Benchmark for Cu2Sb-type MnAlGe

Volume: calculated: SOGGA 14.27 Å³/atom; DFT (PBEsol) 14.38 Å³/atom; HSE12 14.46 Å³/atom; DFT-LDA 13.97 Å³/atom; rev-vdW-DF2 14.77 Å³/atom; r2SCAN meta-GGA 14.84 Å³/atom; r²SCAN+rVV10 14.71 Å³/atom; revTPSS 14.43 Å³/atom; DFT (PBE) 14.95 Å³/atom; PET-OMat-S (machine-learned potential) 14.86 Å³/atom; MACE-MPA-0 (machine-learned potential) 14.7 Å³/atom; SevenNet-l3i5 (machine-learned potential) 14.94 Å³/atom; SevenNet-0 (machine-learned potential) 15.06 Å³/atom | measured: 15.15 Å³/atom (diffraction)
Lattice constant c: calculated: r2SCAN meta-GGA 5.978 Å; DFT (PBEsol) 5.829 Å; DFT (PBE) 5.921 Å | measured: 5.943 Å (tetragonal, X-ray diffraction); 5.93 Å (Cu2Sb type); 5.933 Å
Lattice constant a: calculated: DFT (PBEsol) 3.849 Å; r2SCAN meta-GGA 3.859 Å; DFT (PBE) 3.892 Å | measured: 3.914 Å; 3.91 Å (tetragonal, X-ray diffraction)